Calculated properties

* ReSTe in P63mc: LDA volume per atom 19.8 Å^3/atom [lab value: ReSTe (F-43m): volume 21.11 Å³/atom (296 K, diffraction)]
* CaZn2Cu3 in Cmmm, +3% uniaxial strain along [100]: r2SCAN (remark: doubtful) E_strain 3.184 meV per atom
* Co1 Ni2 Pd3 in C2/m, monoclinic, -1.5% uniaxial strain along [001]: LDA DOS within ~0.2 eV of EF 1.309 states/eV per atom, spin polarization P close to the Fermi level -70.32 %, highest spin magnetic moment among all atomic sites 1.858 μB, E_strain 2.334 meV per atom, uniaxial stress σ (positive in tension) -4.010 GPa
* ordered W0.25Mo0.75N in Fmm2, orthorhombic: MACE-MPA-0 (machine-learned potential) volume per atom 9.9 Å^3/atom
* F6 Li2 Mn1 in P42/mnm, tetragonal, -1.6% biaxial strain in the (001) plane: PBEsol strain component in the direction normal to (001) 0.895 %
* MgZn2O3 in I-4m2, -2.4% biaxial strain in the (001) plane: PBEsol lowest optical phonon frequency at Γ (imaginary shown as negative) 110.7 cm^-1
* Fe2CoNi in Pmmm, +3% biaxial strain in the (100) plane: PBEsol maximum first-shell bond length around nickel 2.572 angstrom, strain component in the direction normal to (100) -2.053 %
* N8 Si3 Zr3 in R3, rhombohedral: r²SCAN+rVV10 directional harmonic mean hole mass ⟨1/mh*⟩⁻¹ 1.532 m_e
* Ti3CoPd2Ge3 in Amm2: PBE DOS within ~0.2 eV of EF 0.777 states/eV per atom
* Bi1 Mn2 O6 Ti1 in R3, rhombohedral: r2SCAN DOS within ~0.2 eV of EF 0.403 states/eV per atom, spin polarization P close to the Fermi level -100 %, highest spin magnetic moment among all atomic sites 4.389 μB
* As4S4TeSe in Imm2, +3% uniaxial strain along [100]: PET-MAD-S 1.6+D3(BJ) (machine-learned potential) E_strain 4.726 meV per atom, uniaxial stress σ (positive in tension) 1.704 GPa
* β-brass (CuZn) in Pm-3m, cubic: LDA DOS within ~0.2 eV of EF 0.245 states/eV per atom
* Ga1 In1 O6 Y2 in P-6m2, hexagonal, -2% biaxial strain in the (0001) plane: PBEsol CBM effective mass 0.38 m_e
* Al3 As4 Ga2 N1 in I-4m2, tetragonal: PET-OMat-S (machine-learned potential) VRH shear modulus G 44.32 GPa, Hill-averaged Young's modulus 111.4 GPa, elastic modulus C11 143.6 GPa, elastic modulus C12 38.32 GPa, elastic modulus C13 55.97 GPa, elastic modulus C33 103.4 GPa
* Ge1 Mg2 N4 Si1 in Pc, monoclinic: GLLB-SC CBM effective mass 0.33 m_e
* O6 Sn2 Ti1 Zr1 in P4/mmm, tetragonal: HSEsol calculated bandgap energy 2.15 eV
* Pb2CGe in P3m1: rev-vdW-DF2 volume per atom 24.1 Å^3/atom
* TiS3 in P21/m, +1.5% biaxial strain in the (001) plane, other dimensions held: LDA (remark: doubtful: the gap is so narrow that the bands may be inverted) CBM effective mass 0.84 m_e
* Mn2SSe in P3m1, +1.6% biaxial strain in the (10-10) plane: PBE (remark: not the ground state) mean magnitude of the group velocity on the Fermi surface 1.605 10⁵ m/s, highest spin magnetic moment among all atomic sites 4.179 μB, E_strain 2.339 meV per atom, average in-plane normal stress (+ tensile, − compressive) 1.000 GPa
* CoNiAl2 in Pmn21: MACE-MPA-0 (machine-learned potential) (remark: without LO-TO splitting) highest Γ-point phonon frequency 362 cm^-1
* HfTiS4 in P-4m2: PBE calculated bandgap energy 0.28 eV
* Ni4GeSi3 in Pm, -3% biaxial strain in the (001) plane: PW91 DOS within ~0.2 eV of EF 0.308 states/eV per atom
* Co1 Cu1 Pt2 in Pmmm, orthorhombic: SCAN DOS within ~0.2 eV of EF 0.571 states/eV per atom, mean magnitude of the group velocity on the Fermi surface 4.946 10⁵ m/s, spin polarization P close to the Fermi level -38.92 %, highest spin magnetic moment among all atomic sites 2.242 μB
* Al3PAsSb in P3m1: PBE elastic modulus C13 31.96 GPa, elastic modulus C33 130.7 GPa, elastic modulus C44 32.30 GPa